Simulation summary

Compound & Space group & Case & Method & Remark & Result & experiment \\
\hline
Sc$_{2}$SeSF$_{2}$ & P2$_{1}$/m & 4 + 4 superlattice & hybrid DFT (HSE06) & doubtful & hole conductivity effective mass (directional harmonic mean) 0.522 m_0 & - \\
W$_{3}$Au & Pm$\bar{3}$n & - & hybrid DFT (HSE06) & - & mean atomic volume 15.9 Å³ per atom & - \\
ordered Si$_{0.5}$Ge$_{0.5}$O$_{2}$ & P2$_{1}$ & 4 + 4 superlattice & DFT (r2SCAN) & - & hole conductivity effective mass (directional harmonic mean) 3.240 m_0 & - \\
ZnInAsSe & R3m & - & DFT (r2SCAN) & - & hole conductivity effective mass (directional harmonic mean) 0.132 m_0 & - \\
CoSe & - & two-dimensional structure, two layers, parallel, Se over Se & HSEsol & - & average DOS within approximately ±0.2 eV of the Fermi level 0.530 states/eV per atom & - \\
Cu$_{3}$Si & Pmmn & - & DFT (PBEsol) & - & average DOS within approximately ±0.4 eV of the Fermi level 0.261 states/eV per atom & - \\
ordered Ba$_{0.5}$Sr$_{0.5}$C$_{2}$ & Cm & 1 + 1 superlattice & DFT (LDA) & - & mean atomic volume 19.9 Å³ per atom & - \\
Sr$_{2}$Ni$_{4}$GaGe & Pmm2 & 1 + 1 superlattice & DFT (r2SCAN) & doubtful: the average over energy may be far from the value at the Fermi level itself, and can even change the other way & average DOS within approximately ±0.4 eV of the Fermi level 0.453 states/eV per atom & - \\
ZrCl$_{2}$Br$_{2}$ & P2/c & - & DFT (LDA) & doubtful: it includes the strain energy of another functional's geometry & formation enthalpy -1.87 eV atom⁻¹ & - \\
OsMnSn$_{4}$ & I422 & - & MS-PBEl & - & total magnetic moment per atom 0.48 Bohr magnetons per atom & - \\
ordered SnS$_{0.5}$Se$_{1.25}$Te$_{0.25}$ & P3m1 & - & DFT (LDA) & doubtful: it includes the strain energy of another functional's geometry & formation enthalpy -0.35 eV atom⁻¹ & - \\
LaZnGa$_{2}$Ge & I4mm & - & PET-OMat-S (machine-learned potential) & - & mean atomic volume 20.7 Å³ per atom & - \\
CrHfTaC$_{3}$ & Imm2 & - & DFT (PBEsol) & - & crystal density 11.60 g/cm^3; mean nearest-neighbor separation 2.165 angstrom; unit cell dimension a 3.131 angstrom; unit-cell edge length b 4.446 angstrom; lattice constant c 9.204 angstrom; mean separation ⟨d⟩ between hafnium and its 6 closest neighbors 2.236 angstrom & - \\
SrO & P6$_{3}$/mmc & - & hybrid DFT (HSE06) & - & incompressibility 89 GPa & SrO (Fm-3m): bulk modulus = 87.3 GPa (298 K, adiabatic) \\
ZrO$_{2}$ & Pnma & - & DFT (r2SCAN) & - & mean atomic volume 14.4 Å³ per atom & ZrO2 (P21/c): volume = 11.74 Å³/atom (diffraction) \\
ordered Cs$_{0.5}$Rb$_{0.5}$AgCdSe$_{2}$ & P$\bar{4}$m2 & 2 + 2 superlattice & DFT (r2SCAN) & - & formation enthalpy -0.83 eV atom⁻¹ & - \\
GeSe$_{2}$ & P4$_{2}$/nmc & - & rev-vdW-DF2 & - & R(589 nm) 33.13 %; refractive index at 589 nm 3.626; absorption index k at 589 nm 0.537; refractive index at 193 nm 1.665; absorption index k at 193 nm 1.934 & GeSe2 (phase not stated): refractive index = 3.32 (at 589 nm, greatest principal value) \\
C49 TiSi2 & Cmcm & - & DFT (r2SCAN) & - & mean atomic volume 14.2 Å³ per atom & TiSi2 (Fddd): volume = 14.14 Å³/atom (diffraction) \\
rock-salt InSe & Fm-3m & - & hybrid DFT (HSE06) & - & mean atomic volume 25.1 Å³ per atom & - \\
FeMoCoPt & P4/mmm & 2 + 2 superlattice & DFT (PBEsol) & - & average DOS within approximately ±0.4 eV of the Fermi level 0.942 states/eV per atom; spin polarization near E$_{F}$ -15.01 %; maximum spin magnetic moment on a single atom 2.595 Bohr magnetons & - \\
ZrSnSi$_{2}$O$_{8}$ & I$\bar{4}$ & 1 + 1 superlattice & DFT (r2SCAN) & - & formation enthalpy -2.85 eV atom⁻¹ & - \\
ScNbC$_{2}$ & P6$_{3}$/mmc & - & DFT (r2SCAN) & - & crystal density 5.691 g/cm^3; mean nearest-neighbor separation 2.257 angstrom; unit cell dimension a 3.232 angstrom; lattice constant c 10.44 angstrom; mean separation ⟨d⟩ between carbon and its 6 closest neighbors 2.278 angstrom & - \\
ordered Sc$_{2}$Zr$_{0.5}$Ti$_{0.5}$O & P$\bar{3}$m1 & 2 + 2 superlattice & DFT (r2SCAN) & - & mean atomic volume 16.8 Å³ per atom & - \\
TiCd & P4/nmm & - & r2SCAN+rVV10 & - & calculated bandgap 0.00 eV & - \\